SnSiO4 (P2) by PW91 (remark: doubtful: it includes the strain energy of another functional's geometry) -> formation energy -2.03 eV/atom
Ge3S4Sn (Pm) by optB88-vdW -> mh* (harmonic average over directions) 0.444 mₑ, Hill shear modulus 17.53 GPa, VRH Young's modulus 42.59 GPa, Poisson's ratio (Hill) 0.215
MoTe4W (P-6m2) by rev-vdW-DF2 -> CBM effective mass 0.46 mₑ
PbSi6Sn (P-42m), on the lattice of SnGeSi6 by DFT-PBE (remark: doubtful) -> elastic stiffness constant C44 52.00 GPa, Poisson's ratio (Hill) 0.321, vL (polycrystal) 5.627 km s⁻¹, polycrystalline shear wave velocity 2.889 km s⁻¹, Debye temperature (elastic) 341.5 K
GaInLaPd (Cmmm) by MACE-MPA-0 (machine-learned potential) -> V/N 23.5 Å^3/atom
GaGe2SbTe5 (R3m) by rev-vdW-DF2 -> lowest optical phonon frequency at Γ (imaginary shown as negative) 19.28 cm-1
matlockite-type BaFBr (P4/nmm) by MACE-MPA-0 (machine-learned potential) -> V/N 26.6 Å^3/atom; vs observed: volume 25.20 Å³/atom (diffraction)
YZn5 (P6/mmm) by SevenNet-l3i5 (machine-learned potential) -> formation energy -0.30 eV/atom
SnGeTe2 (R-3m), +2% biaxial strain in the (11-20) plane by DFT-PBEsol -> V/N 29.1 Å^3/atom
Ta5As4 (I4/m) by DFT (LDA) -> density of states N(E) averaged over approximately EF ± 0.2 eV 0.370 states/eV per atom
N2VW (Imm2), -1% uniaxial strain along [100] by DFT (r2SCAN) -> V/N 9.4 Å^3/atom
Mg2PdZn (P4/mmm) by DFT-PBEsol -> V/N 16.1 Å^3/atom